When 3R-molybdenum diselenide ((0001) biaxial strain, ε = -1.2%) is calculated with DD-RSH-CAM, the calculated band gap is 1.40 eV. Experiment gives MoSe2 (3-layer polytype, R3m) an optical gap of 1.4 eV (nanostructure, 2 layers, 4 K, photoluminescence).